Simulation summary

In experiments on Ba(IO3)2·H2O (C2/c), the volume is 14.91 Å³/atom (diffraction). Ba(IO3)2·H2O (C2/c, #15) was studied in r2SCAN+D4, where its volume equals 14.7 Å³ per atom.
Experimentally, Rh3Sc (Pm-3m) has a volume of 14.83 Å³/atom (diffraction). Rh3Sc (Pm-3m, #221) was studied in LAK, where its volume equals 15.6 Å³ per atom.
Measurements on TmZn (Pm-3m) find a C44 of 52.2 GPa (300 K). TmZn (Pm-3m) was studied in MS2, where its elastic constant C33 equals 102 GPa, its elastic constant C44 equals 51.5 GPa and its elastic constant C66 equals 51.5 GPa.
When Ba2GdInSe5 (Cmc21) is measured, the band gap is 2.24 eV (diffuse reflectance). Ba2GdInSe5 (Cmc21, #36) was studied in rVV10, where its calculated least direct gap equals 0.87 eV.
Experiment gives PtS2 (P-3m1) a band gap of 0.95 eV (layer-type structure). 1T-platinum disulfide (on the r2SCAN+rVV10 structure) was studied in DD-RSH-CAM with spin-orbit coupling, where its calculated band gap equals 1.15 eV.
Within optB86b-vdW, cubic RbBH4 (F-43m) is found to have an isotropic shear modulus of 8.58 GPa, an isotropic Young's modulus of 21.6 GPa, an isotropic Poisson's ratio of 0.260, an elastic constant C11 of 37.9 GPa, an elastic constant C12 of 3.6 GPa and an elastic constant C13 of 3.6 GPa.
Experiment gives Os (P63/mmc) a shear modulus of 275.2 GPa (single crystal, Hill average of measured single-crystal constants), a Young's modulus of 620 GPa (hexagonal, 298 K), a Poisson's ratio of 0.25 (hcp, 298 K, annealed), a C11 of 749.5 GPa (single crystal, 300 K), a C12 of 229.9 GPa (single crystal, 300 K) and a C13 of 217.8 GPa (single crystal, 300 K). Within revPBE, hexagonal close-packed osmium is found to have an isotropic shear modulus of 257 GPa, an isotropic Young's modulus of 632 GPa, an isotropic Poisson's ratio of 0.230, an elastic constant C11 of 717 GPa, an elastic constant C12 of 215 GPa and an elastic constant C13 of 211 GPa.
Within optB88-vdW, Heusler Co2FeGe (Fm-3m, #225) is found to have a volume of 11.8 Å³ per atom.